Computed values

[DFT-LDA] zirconium disulfide, 2D slab, -1% biaxial strain in its plane: lowest zone-center optical phonon frequency (negative if imaginary) = 164.1 1/cm
[LAK] B2 RuAl (Pm-3m), at 3 GPa: volume per atom = 13.4 Å³ per atom [expt.: RuAl (Pm-3m) at ambient pressure: volume = 13.39 Å³/atom (diffraction)]
[DFT (PBE)] tetragonal HfZrO4 (P-4m2, #115) (remark: without LO-TO splitting): highest phonon wavenumber at q = 0 (without LO–TO splitting) = 637 1/cm
[r2SCAN+D3(BJ)] orthorhombic InScN2 (Pmn21, #31) (remark: without LO-TO splitting): highest phonon wavenumber at q = 0 (without LO–TO splitting) = 633 1/cm
[DFT (PBE)] trigonal HfSiC2 (P3m1, #156), +0.75% shear strain between [1-100] and [0001] (remark: doubtful): static ε_r = 16.6
[DFT (PBE)] alpha-cesium lead iodide: volume per atom = 52.6 Å³ per atom [expt.: CsPbI3 (Pnma): volume = 44.51 Å³/atom (295 K, diffraction)]
[PBE+U] tetragonal Ni9GdSi4 (I4/mcm, #140): E_form = -0.58 eV per atom
[r2SCAN+rVV10] rhombohedral BiSb3Te6 (R3m, #160) (remark: doubtful: the gap is so narrow that the bands may be crossed or inverted): calculated direct band gap = 0.117 eV [expt.: BiSb3Te6 (alloy, R-3m): band gap = 0.17 eV (FTIR absorption edge)]